DFT results

The (001) surface of Ga2Se5 (C2/m) was studied in r2SCAN+rVV10, where its surface energy equals 0.19 J/m2.
Within r2SCAN, Cd2Pt3S8 (R-3m) is found to have a volume of 20.6 Å³/atom.
CaBePF (R$\bar{3}$m) was studied in r2SCAN, where its volume equals 15.1 Å³/atom.
Within r2SCAN+rVV10, K$_{2}$VSbSe$_{2}$S$_{3}$ (P2$_{1}$/m) is found to have a density of 3.25 g/cm³, an energy above competing phases of 38 meV/atom and a cohesive energy of 3.67 eV/atom.
Co$_{3}$NiSi$_{4}$ (P1) was studied in r2SCAN, where its net moment equals 0.00 μB/atom.
Within HSEsol, Ca$_{2}$Bi$_{3}$SbO$_{12}$ (P312) is found to have a volume of 14.0 Å³/atom.
Al$_{4}$Mo$_{2}$O$_{9}$ (P$\bar{3}$c1) was studied in r2SCAN+U, where its volume equals 9.6 Å³/atom.
RbGd$_{2}$H$_{2}$S$_{2}$ (R$\bar{3}$m) was studied in r2SCAN (remark: the magnetic order is undecided), where its largest atomic moment equals 6.92 μB, its magnetisation equals 1.17 T, its size of the spin polarisation at Fermi level equals 82 % and its lead of parallel spins over the best other order equals 0.0 meV per magnetic atom.
Y6VO12 (R-3) was studied in r2SCAN, where its elongation of the equilibrium shape equals 1.24, its flatness of the equilibrium shape equals 1, its share of the equilibrium shape on its main form of face equals 82 %, its mean surface energy of the equilibrium shape equals 0.70 J/m², its formation energy of a 5 nm particle equals -3.407 eV per atom and its sphericity of the equilibrium shape equals 0.84.
Na$_{3}$TeF (Pm$\bar{3}$m) was studied in r2SCAN+rVV10, where its density equals 3.58 g/cm³, its energy above competing phases equals -13 meV/atom and its cohesive energy equals 3.23 eV/atom.
Ni$_{2}$Ir$_{5}$Pt$_{2}$ (P$\bar{3}$m1) was studied in r2SCAN, where its energy of formation equals -0.02 eV/atom.
Y$_{3}$GeC (Pnma) was studied in PBEsol, where its density equals 5.40 g/cm³, its energy above competing phases equals 18 meV/atom and its states at Fermi level equals 0.80 per eV per atom.
Within r2SCAN+rVV10, GdAgMg8Hg22Te32 (Cm) (remark: the magnetic order is undecided) is found to have a largest atomic moment of 7.02 μB, a magnetisation of 0.04 T and a lead of parallel spins over the best other order of 0.0 meV per magnetic atom.
Within r2SCAN, Fe$_{2}$Ni$_{7}$ (P$\bar{3}$1m) is found to have a bulk modulus of 207 GPa.
Within r2SCAN, the (210) surface plane of NaSr$_{2}$LaMg$_{4}$Be$_{4}$Al$_{8}$N$_{16}$ (I$\bar{4}$) is found to have an ionization energy of 3.58 eV.
Ba2BeS2F2 (Ibam) was studied in G0W0 from r2SCAN, where its theoretical band gap by G0W0 equals 5.56 eV.
CuV$_{2}$O$_{4}$ (Fd$\bar{3}$m) was studied in r2SCAN, where its density equals 5.29 g/cm³, its energy above competing phases equals 101 meV/atom, its cohesive energy equals 5.68 eV/atom and its states at Fermi level equals 0.58 per eV per atom.
LiBiMg$_{4}$Te$_{3}$ (R3m) was studied in r2SCAN+rVV10, where its net moment equals 0.00 μB/atom.
Within r2SCANh, BaAg2GeS4 (I-42m) is found to have a net moment of 0.00 μB/atom.
SrGe(BO$_{3}$)$_{2}$ (R$\bar{3}$) was studied in HSE06, where its theoretical band gap equals 6.55 eV.
The (102) surface plane of TbBiCu$_{2}$O$_{2}$S$_{2}$ (P4mm) was studied in r2SCAN (remark: may be polar), where its surface energy equals 0.70 J/m2.
Within r2SCAN, the (130) surface of LaI2Cl (I4/m) is found to have a surface energy of 0.09 J/m2.
Within r2SCAN+rVV10, Ti$_{2}$Fe$_{3}$Si (Immm) is found to have an energy of formation of -0.42 eV/atom. In the lab, Ti2Fe3Si (alloy, P63/mmc) shows a formation enthalpy of -335.4 kJ/mol (isoperibolic calorimetry).
CoNi$_{7}$Si$_{8}$ (P$\bar{1}$) was studied in r2SCAN, where its shear modulus equals 93 GPa and its Young's modulus equals 238 GPa.